First-principles data

| Crystal | Symmetry | System | Theory | Remark | Result | experiment |
|---|---|---|---|---|---|---|
| TiHfCN | #156 | - | PET-OMat-S (machine-learned potential) | without LO-TO splitting | highest phonon wavenumber at q = 0 (without LO–TO splitting) 631 cm^-1 | - |
| calcium manganese fluoride (CaMnF4) | #140 | +2.4% biaxial strain parallel to (001) | r²SCAN | - | maximum local spin moment 4.208 Bohr magnetons | - |
| Be2RuPt intermetallic | #123 | - | GGA-PBE | - | lowest optical-branch frequency at the BZ center (negative for an imaginary mode) 110.1 cm^-1 | - |
| ZrHf2S4Se2 | #156 | -1% biaxial strain parallel to (0001) | PBE+D3(BJ) | - | calculated energy band gap 0.28 eV | - |
| Zr2HfSiO8 | #65 | - | SevenNet-l3i5 (machine-learned potential) | - | modulus of rigidity (Hill average) 101.6 GPa; Young's modulus (Voigt–Reuss–Hill average) 263.0 GPa; Poisson's ratio νH in the Hill approximation 0.295; speed of sound (longitudinal, polycrystalline) 7.565 km/s; transverse acoustic velocity vT in polycrystalline form 4.082 km/s; Debye temperature ΘD from the average sound velocity 597.0 K | - |
| cesium lead tin chloride (Cs2PbSnCl6) | #123 | [110]–[001] shear strain: +1.5% | GGA-PBE | - | average nearest-neighbor distance 3.054 Å; shortest Pb–neighbor distance in the first coordination shell 2.839 Å; d_max from Pb to its first coordination shell 2.884 Å | - |
| Cr3MnTe4 | P2/m | - | PET-OMat-S (machine-learned potential) | - | formation energy -0.07 eV per atom | - |
| beta-tridymite silicon dioxide | #194 | uniaxial [0001] strain of +1.6%, laterally clamped | RPBE | - | energy relative to the unstrained structure 3.298 meV per atom; σ (uniaxial, tension positive) 3.668 GPa | - |
| rubidium gallium hydride (RbGaH4) | #119 | - | MACE-MPA-0+D3(BJ) (machine-learned potential) | - | atomic volume 16.6 Å³ per atom | - |
| SnSiO4 | #65 | [100]–[001] shear strain: +3.6% | GGA-PBE | without LO-TO splitting | highest phonon wavenumber at q = 0 (without LO–TO splitting) 804 cm^-1 | - |
| alpha-tungsten disilicide | - | -2.4% (001) biaxial strain, out-of-plane dimension fixed | GGA-PBE | - | lowest optical-branch frequency at the BZ center (negative for an imaginary mode) 283.6 cm^-1 | - |
| lithium bismuth zirconium sulfide (LiBiZr2S6) | #25 | - | GGA-PBEsol | - | formation energy -1.09 eV per atom | - |
| GeSc2TiO6 | #146 | - | MACE-MPA-0 (machine-learned potential) | - | modulus of rigidity (Hill average) 43.09 GPa; Young's modulus (Voigt–Reuss–Hill average) 117.1 GPa; c11 198.2 GPa; c12 128.4 GPa; c13 106.3 GPa; c33 176.0 GPa | - |
| HAlO2 | - | two-dimensional crystal, -1.2% in-plane uniaxial strain perpendicular to the shortest lattice vector | MACE-MPA-0 (machine-learned potential) | - | energy relative to the unstrained structure 0.875 meV per atom; uniaxial membrane stress (negative in compression) -1.766 N/m | - |
| WSnSe2Te2 | #156 | - | rVV10 | - | electronic density of states near the Fermi level (within about 0.2 eV) 0.375 states/eV per atom | - |
| face-centered cubic gold | - | - | GGA-PBE | - | atomic volume 17.9 Å³ per atom | volume = 16.96 Å³/atom (diffraction) |
| PdTeSe | #156 | +1% biaxial strain parallel to (11-20) | rev-vdW-DF2 | - | atomic volume 23.1 Å³ per atom | - |
| CoSb6Te2 | #189 | pressure: 4 GPa | GGA-PBE | doubtful | D(EF) 0.630 states/eV per atom | - |
| VReS2Te2 | #187 | - | GGA-PBEsol | doubtful: it includes the strain energy of another functional's geometry | formation energy -0.26 eV per atom | - |
| zinc metastannate (ZnSnO3) | #12 | -0.8% biaxial strain parallel to (100) | rigid-ion Morse (force field) | - | energy relative to the unstrained structure 1.066 meV per atom; mean in-plane normal stress in the tension-positive convention -1.767 GPa | - |
| Z phase (NbCrN) | - | -1% biaxial strain parallel to (001) | PET-MAD-S 1.6 (machine-learned potential) | - | lowest optical-branch frequency at the BZ center (negative for an imaginary mode) 140.3 cm^-1 | - |
| lithium iron(III) pyrophosphate (LiFeP2O7) | #4 | magnetic ordering: ferromagnetic | GGA-PBE | doubtful | maximum local spin moment 4.078 Bohr magnetons | LiFeP2O7 (P21): ordered moment = 4.6 μB (for Fe, at 1.5 K) |
| EuZnGa3 intermetallic | #221 | - | PBE+U | - | atomic volume 20.7 Å³ per atom | - |
| CoPd | Pm-3m | - | MACE-MPA-0 (machine-learned potential) | - | formation energy 0.18 eV per atom | - |
| baddeleyite-type titania | #14 | - | GGA-PBE | - | calculated Eg (direct) 2.370 eV | TiO2 (anatase, I41/amd): smallest direct gap = 3.5 eV |
| strontium cadmium arsenide (SrCd2As2) | #164 | - | GGA-PBEsol | - | mass per unit volume 6.109 g cm⁻³; average nearest-neighbor distance 2.798 Å; unit-cell parameter a 4.443 Å; c 7.350 Å; average distance from the Sr site to its 6 nearest neighbors 3.151 Å | a = 4.46, c = 7.42 Å |
| Sr2Ag2AsBi | #187 | - | GGA-PBEsol | - | formation energy -0.68 eV per atom | - |
| CdCr2Se4 | Fd-3m | on the lattice of CuCr2Se4 | GGA-PBEsol | - | net magnetic moment μ 0.86 μ_B/atom | CdCr2Se4 (Fd-3m): net moment = 0.857 μB/atom (at a low temperature, by SQUID magnetometry, on a polycrystal) |
| zirconium titanium selenide (ZrTiSe4) | #115 | - | AM05 | - | calculated energy band gap 0.00 eV | - |
| c-silicon | - | - | SCC-DFTB (tight binding) | - | calculated Eg (direct) 1.267 eV | smallest direct gap = 3.48 eV |
| bismuth phosphide (BiP) | #160 | - | r²SCAN | without LO-TO splitting | highest phonon wavenumber at q = 0 (without LO–TO splitting) 235 cm^-1 | - |
| lithium cobalt molybdenum oxide (LiCoMo2O8) | #15 | - | r²SCAN | - | net magnetic moment μ 0.00 μ_B/atom | - |